compound & space group & system & method & remark & result & experiment \\
\hline
tetragonal ordered Hf$_{0.25}$Zr$_{0.75}$O$_2$ & I-42m & - & HSE06@PBE & - & theoretical largest eigenvalue gap in the neighborhood of the Fermi level 6.159 eV; theoretical HOMO-LUMO gap 6.159 eV & - \\
wurtzite SiC & - & neutral Si vacancy, 48-atom cell & r2SCAN & doubtful: the cell isn't fully relaxed & theoretical largest eigenvalue gap in the neighborhood of the Fermi level 1.495 eV; theoretical HOMO-LUMO gap 0.000 eV & undoped SiC (2H, P63mc): band gap = 3.2 eV \\
tetragonal Cu$_2$CdSiSe$_4$ & I-4 & Cu-site Mn (site 2 of 2), 12.5% Mn & PBEsol & - & theoretical largest eigenvalue gap in the neighborhood of the Fermi level 0.281 eV; theoretical HOMO-LUMO gap 0.000 eV & - \\
monoclinic WMo$_3$S$_4$Se$_4$ & Pm & - & PBE & - & theoretical largest eigenvalue gap in the neighborhood of the Fermi level 0.767 eV; theoretical HOMO-LUMO gap 0.767 eV & - \\
monoclinic ordered Al$_{1.5}$Ga$_{0.5}$O$_3$ & Cm & neutral Al vacancy (site 1 of 3), 30-atom cell & PBEsol & - & theoretical largest eigenvalue gap in the neighborhood of the Fermi level 3.882 eV; theoretical HOMO-LUMO gap 0.000 eV & Al1.5Ga0.5O3 (alloy, R-3c): band gap = 7.88 eV (film, XPS energy-loss onset) \\
Ga2AlP3 & P3m1 & neutral Ga interstitial, 36-atom cell & revPBE & - & theoretical largest eigenvalue gap in the neighborhood of the Fermi level 1.211 eV; theoretical HOMO-LUMO gap 0.000 eV & - \\
rhombohedral K$_2$O$_6$BrCl & R3m & neutral K vacancy (site 1 of 2), 70-atom cell & PBEsol & doubtful: the moment doesn't fit the electron count, so bands are partly filled on this k-mesh & theoretical largest eigenvalue gap in the neighborhood of the Fermi level 4.402 eV; theoretical HOMO-LUMO gap 0.000 eV & - \\
hexagonal tin carbide (SnC) & P6$_3$mc & - & HSE06 & - & theoretical largest eigenvalue gap in the neighborhood of the Fermi level 1.655 eV; theoretical HOMO-LUMO gap 1.655 eV & - \\
spinel CdAl$_2$O$_4$ & Fd-3m & - & PBEsol & - & theoretical largest eigenvalue gap in the neighborhood of the Fermi level 2.550 eV; theoretical HOMO-LUMO gap 2.550 eV & - \\
theta-Al2O3 & C2/m & Ga substituting for Al (4-fold site), 1 in 12 & LDA & - & theoretical largest eigenvalue gap in the neighborhood of the Fermi level 4.447 eV; theoretical HOMO-LUMO gap 4.447 eV & undoped Al2O3 (θ, C2/m): band gap = 7.4 eV \\
Al3PAs2 & P3m1 & neutral O interstitial, 36-atom cell & HSE06@PBE & - & theoretical largest eigenvalue gap in the neighborhood of the Fermi level 2.023 eV; theoretical HOMO-LUMO gap 2.023 eV & - \\
rhombohedral Ga$_2$CS & R3m & - & HSE06@PBE & - & theoretical largest eigenvalue gap in the neighborhood of the Fermi level 1.663 eV; theoretical HOMO-LUMO gap 1.663 eV & - \\
Al2NP & R3m & - & HSE06 & - & theoretical largest eigenvalue gap in the neighborhood of the Fermi level 0.211 eV; theoretical HOMO-LUMO gap 0.211 eV & - \\
SnSSe & P63mc & As substituting for Se, under +1.6% of biaxial strain in the (0001) plane (on the ordered crystal's own axes), 1 in 8 & HSE06 & doubtful: the k-mesh, or the interpolation on it, may be too coarse & theoretical largest eigenvalue gap in the neighborhood of the Fermi level 0.266 eV; theoretical HOMO-LUMO gap 0.266 eV; total spin magnetic moment of the cell 1 μ_B; largest local spin magnetic moment μ$_{spin}$ 0.250 μ_B & SnSSe (alloy, P-3m1): band gap = 1.59 eV (nanostructure, diffuse reflectance) \\
cubic sodium cadmium sulfide (Na$_2$Cd$_3$S$_4$) & P-43m & neutral native Na interstitial, 36-atom cell & PBE+D3 & - & theoretical largest eigenvalue gap in the neighborhood of the Fermi level 1.426 eV; theoretical HOMO-LUMO gap 0.000 eV & - \\
ferroelectric LiTaO3 & R3c & neutral O vacancy, 40-atom cell & HSE06@PBE & - & theoretical largest eigenvalue gap in the neighborhood of the Fermi level 3.943 eV; theoretical HOMO-LUMO gap 1.281 eV & undoped LiTaO3 (R3c): band gap = 4.7 eV \\